Calculated properties

We ran HSEsol on ZnPS3 [C2/m, no. 12] and found that its calculated widest DOS gap near the Fermi level E_F is 3.051 eV and its calculated energy of the lowest unoccupied state relative to the highest occupied state is 3.051 eV. In experiments on it, the band gap is 3.4 eV.
We ran PBE+U on Li3PSe4 [I-42m] and found that its calculated widest DOS gap near the Fermi level E_F is 1.870 eV and its calculated energy of the lowest unoccupied state relative to the highest occupied state is 1.870 eV.